Calculated properties

Crystal & Symmetry & System & experimental value & Method & Remark & Electron affinity [eV] \\
\hline
monoclinic Au4N3F3 (100) & No. 5 & film thickness 13.4 Å & - & DFT-r2SCAN & - & 5.8 \\
CdS & - & (11-20) film, film thickness ~8 Å & - & DFT (LDA) & - & 4.6 \\
trigonal InGa2AlSb4 (11-20) & No. 156 & film thickness 4.4 Å & - & DFT (LDA) & - & 4.0 \\
beta-Zn2V2O7 (110) & No. 12 & film thickness 10.1 Å & - & DFT-HSE06 & - & 4.8 \\
monoclinic HfO2 & P21/c & (001) surface, 10.6 Å film & HfO2 (phase not stated): electron affinity = 2.5 eV & HSE06+D3(BJ) & - & 2.4 \\
monoclinic MgSn2O3 & No. 12 & sheet, 2-layer-thick film & - & PBE+D3 & - & 2.9 \\
orthorhombic GeS & No. 62 & sheet, 3-layer-thick film & GeS (Pnma): electron affinity = 4.11 eV (photoemission ionisation energy minus band gap) & DFT-PBE & - & 3.5 \\
GaPSe4 & I-4 & (100) surface, 6.0 Å film & - & HSE06@PBE & - & 3.9 \\
monoclinic HfZrS2Se2 & No. 8 & sheet, 1L nanosheet & - & LAK & - & 5.1 \\
InAs & - & (110) film, about 9 Å thick & - & HSE06@PBE & - & 3.9 \\
monoclinic InGaAlP3 (010) & No. 8 & film thickness 6.0 Å & - & DFT-PBE & - & 4.8 \\
sinoite (Si2N2O) & - & (010) slab, film thickness 5.5 Å & - & DFT-PBE & - & 3.8 \\
tetragonal Mg3H2Cl4 (100) & No. 139 & film thickness 7.3 Å & - & DFT-PBEsol & - & 3.0 \\
cubic BN (110) & - & film thickness 9.0 Å & BN (cubic, F-43m): electron affinity = -0.3 eV & DFT-PBE & - & 4.3 \\
HfTiO4 & C2/m & (001) surface, 14.5 Å film & - & PBE+U & - & 3.4 \\
tetragonal MgCd4Se2Te3 (100) & No. 119 & film thickness 4.5 Å & - & DFT-PBEsol & - & 3.6 \\
double perovskite Ba2CaMoO6 (110) & - & film thickness 6.0 Å & - & DFT-PBE & - & 2.2 \\
tetragonal Bi2O2Te (101) & No. 139 & film thickness 11.5 Å & - & DFT-r2SCAN & - & 3.3 \\
portlandite (CaH2O2) & - & sheet, 3-layer-thick film & - & optB86b-vdW & - & 1.5 \\
MgTe & Fm-3m & (001) surface, 11.9 Å film & - & TPSS & - & 4.1 \\
orthorhombic TiSiO4 (100) & No. 65 & film thickness 12.5 Å & - & DFT-HSE06 & - & 5.9 \\
tetragonal PbSnO2 & No. 129 & sheet, 4-layer-thick film & - & DFT (LDA) & - & 4.1 \\
Sc2Te3 & R-3m & sheet, 2 layers & - & PBE+D2 & - & 4.8 \\
trigonal Cd2HgS2Te (11-20) & No. 156 & film thickness 4.3 Å & - & PW91 & - & 3.9 \\
La2O2Se & P-3m1 & (11-20) surface, 6.1 Å film & - & PBE+D3(BJ) & - & 1.9 \\
monoclinic Lu4S5O (100) & No. 5 & film thickness 19.6 Å & - & DFT-r2SCAN & - & 2.9 \\
trigonal ordered CdSe0.5Te0.5 (11-20) & No. 156 & film thickness 6.7 Å & - & DFT-r2SCAN & - & 3.8 \\
rhombohedral ordered InP0.5As0.5 (11-20) & No. 160 & film thickness 4.2 Å & - & DFT-PBEsol & - & 3.6 \\
3R-MoSe2 & - & sheet, 3-layer-thick film & - & revTPSS & doubtful & 4.0 \\
Sb6SSe2Te6 & Cm & sheet, 1 layer & - & r²SCAN+D3(BJ) & doubtful & 4.1 \\
WMoS4 & Pmmn & sheet, 2 layers & - & DFT-PBE & - & 4.0 \\
monoclinic SnGeBi4Te8 & No. 8 & sheet, 1L nanosheet & - & vdW-DF2 & doubtful & 5.0 \\